Q: What does PBE give for Ce2Mn2Cu6Zn9 in R-3m?
A: The volume is 15 Å³ per atom.

Task: estimate the r²SCAN+U result for SrMnSi2O6 in C2/c.
Answer: volume 12 Å³ per atom

Q: What does r²SCANh give for RbLuW2O8 in Pccm?
A: The formation energy is -2.7 eV per atom.

Task: estimate the r²SCAN+rVV10 result for MnNi6GeTe in Amm2.
Answer: formation energy -0.2 eV per atom

Task: estimate the r²SCAN result for ZrMoF6 in I4/mmm.
Answer: volume 20 Å³ per atom

Q: What does r²SCAN+U give for Cs2Co2O5 in Cmc21?
A: The lead of parallel spins over the best other order is -439 meV per magnetic atom.

Task: estimate the r²SCAN+rVV10 result for AgCu2I3 in Cmme.
Answer: magnetic moment 0.0 μB per atom

Task: estimate the r²SCAN result for Mg4Sb2O9 in P-3c1.
Answer: density 4.98 g/cm³, energy above competing phases -13 meV/atom and cohesive energy 4.87 eV/atom

Q: What does PET-MAD, harmonic (on a structure that the potential relaxed and DFT didn't) give for Rb4C12(CN2) in P2/m (element: C)?
A: The lowest optical phonon at Γ (negative if imaginary) by a learned potential is 28 cm⁻¹, the highest phonon at Γ without the LO shift by a learned potential is 1977 cm⁻¹, the lowest phonon among the waves that double the cell (negative if imaginary) by a learned potential is -20 cm⁻¹, the most imaginary phonon (negative, or 0 if there is none) by a learned potential is -20 cm⁻¹ and the top of the phonon spectrum by a learned potential is 2003 cm⁻¹.

Task: estimate the r²SCAN+D4 result for Ge5Sb2Te5 in Cm.
Answer: formation energy 0.0 eV per atom

Q: What does HSEsol give for Cs2PtBrCl4 in P4/mmm?
A: The density is 4.14 g/cm³.

Q: What does r²SCAN+U+rVV10 give for FeNbI6 in C2?
A: The formation energy is -0.5 eV per atom.

Task: estimate the r²SCAN result for NaSbN2 in R-3m.
Answer: density 5.75 g/cm³, energy above competing phases 247 meV/atom and cohesive energy 3.29 eV/atom

Task: estimate the r²SCAN result for NaCuSb in P63/mmc.
Answer: largest atomic moment 0.05 μB, magnetisation 0.03 T, size of the spin polarisation at Fermi level 23 % and lead of parallel spins over the best other order 3 meV per magnetic atom

Task: estimate the PBE result for CuInP2Se6 (copper indium selenophosphate) in P31c.
Answer: density 4.27 g/cm³, energy above competing phases -4 meV/atom and cohesive energy 3.08 eV/atom

Task: estimate the PBE result for RbYbBr3 in Pnma.
Answer: volume 37 Å³ per atom

Task: estimate the r²SCAN result for MnFeCoAs in I41/amd.
Answer: density 7.44 g/cm³, energy above competing phases 164 meV/atom, cohesive energy 4.04 eV/atom and states at Fermi level 0.47 per eV per atom

Q: What does r²SCAN give for Fe5B2 in C2/c?
A: The density is 7.31 g/cm³, the energy above competing phases is 63 meV/atom, the cohesive energy is 5.25 eV/atom and the states at Fermi level is 0.46 per eV per atom.

Q: What does PBE+U give for cubic SrFeO3 in Pm-3m?
A: The magnetic moment is 0.8 μB per atom.
Experimentally, SrFeO3 (Pm-3m) has a saturation moment per atom of 0.7 μB (in a saturating field, 4 K, pulsed-field magnetization along [111]).

Task: estimate the HSEsol result for Na2ZnSiTe4 in Pc.
Answer: magnetic moment 0.0 μB per atom

Q: What does r²SCAN+rVV10 give for TlInSeS in P63mc?
A: The density is 7.11 g/cm³, the energy above competing phases is 17 meV/atom and the cohesive energy is 3.37 eV/atom.

Q: What does r²SCAN give for RbSc(SO4)2 in P-3?
A: The density is 2.94 g/cm³, the energy above competing phases is -22 meV/atom and the cohesive energy is 5.00 eV/atom.

Task: estimate the PBE result for A15 Nb3Ga.
Answer: magnetic moment 0.0 μB per atom

Task: estimate the PBE result for Zr3B4S in P-6m2.
Answer: calculated band gap 0.0 eV